Q: What does r2SCANh give for BaNiF6 (R-3m)?
A: The volume is 13.3 Å³/atom.

Task: estimate the GGA-PBEsol result for antiperovskite Mn₄N (at 3 GPa).
Answer: volume 9.9 Å³/atom
When Mn4N (Pm-3m) at ambient pressure is measured, the volume is 11.57 Å³/atom (diffraction).